Q: What does PET-OMat-S (machine-learned potential) give for Fe3B (I-42m) (-1.5% biaxial strain in the (001) plane)?
A: The volume is 9.4 Å³/atom.

Q: What does DFT (PBEsol) give for trigonal Ag2InGaS4 (P-3m1)?
A: The volume is 21.7 Å³/atom.

Q: What does MACE-MPA-0 (machine-learned potential) give for cubic HfCoCu4 (F-43m)?
A: The volume is 13.1 Å³/atom.

Task: estimate the MACE-MPA-0 (machine-learned potential) result for orthorhombic TiRu4Al3 (Cmmm).
Answer: volume 13.9 Å³/atom

Task: estimate the r2SCAN meta-GGA result for orthorhombic ZrCuAl (Imma).
Answer: volume 16.2 Å³/atom

Task: estimate the r2SCAN meta-GGA result for 1T-palladium ditelluride (ε_biax = -1.5% in the (10-10) plane).
Answer: volume 24.7 Å³/atom
Experiment gives unstrained PdTe2 (P-3m1) a volume of 23.90 Å³/atom (113 K, diffraction).

Task: estimate the PET-OMAD-S (machine-learned potential) result for Pt3Pd2In (Fddd) (-2% biaxial strain in the (001) plane).
Answer: volume 15.2 Å³/atom

Task: estimate the r2SCAN+D3(BJ) result for triclinic C8H8O2Te2 (P-1).
Answer: volume 11.5 Å³/atom

Task: estimate the N12 result for La2OsFeSi4 (Amm2).
Answer: volume 17.7 Å³/atom

Task: estimate the DFT (PBEsol) result for TiGeO4 (I-4m2).
Answer: volume 11.1 Å³/atom

Task: estimate the DFT (PBEsol) result for hexagonal SbS (P6_3/mmc).
Answer: volume 21.7 Å³/atom

Task: estimate the HSE06 hybrid DFT result for SrAg5 (F-43m).
Answer: volume 21.6 Å³/atom
Measurements on SrAg5 (P6/mmm) find a volume of 21.29 Å³/atom (diffraction).

Q: What does DFT (PBEsol) give for Ca2LaLuCu2Se6 (Pm)?
A: The volume is 23.8 Å³/atom.

Task: estimate the r2SCAN meta-GGA result for CdHgSSe (I-4m2).
Answer: volume 27.5 Å³/atom

Task: estimate the r2SCAN meta-GGA result for Na4GaCl5 (C2/m) (-1% biaxial strain in the (001) plane).
Answer: volume 22.7 Å³/atom

Task: estimate the SevenNet-l3i5 (machine-learned potential) result for monoclinic SnPSe2 (P2_1/m).
Answer: volume 27.4 Å³/atom

Q: What does SevenNet-0 (machine-learned potential) give for tetragonal V2NbGa2 (P4/mbm) (uniaxial strain ε = -1.6% along [110]) (remark: doubtful: it relaxed to a cell whose proportions differ from the given one's by over 8%)?
A: The volume is 15.2 Å³/atom.

Task: estimate the DFT (PBEsol) result for rhombohedral Sn3Ge2SiN8 (R3m) (uniaxial strain ε = -0.5% along [1-100]).
Answer: volume 11.2 Å³/atom

Task: estimate the HSE12 result for tetragonal VCr7 (P4/mmm).
Answer: volume 11.2 Å³/atom

Q: What does r2SCAN meta-GGA give for orthorhombic PbZn2SnS4 (Pmmm)?
A: The volume is 21.0 Å³/atom.

Q: What does AM05 give for Pt2Ge3 (P63/mmc)?
A: The volume is 17.5 Å³/atom.

Task: estimate the Stillinger-Weber (force field) result for monoclinic Cd2Hg3S2Se3 (Cm).
Answer: volume 26.7 Å³/atom

Q: What does DFT (PBEsol) give for orthorhombic TiNb4 (Fmmm)?
A: The volume is 17.3 Å³/atom.

Task: estimate the PET-OMat-S (machine-learned potential) result for monoclinic AuPTe (Cm) (remark: doubtful: it relaxed to a cell whose proportions differ from the given one's by over 8%).
Answer: volume 24.5 Å³/atom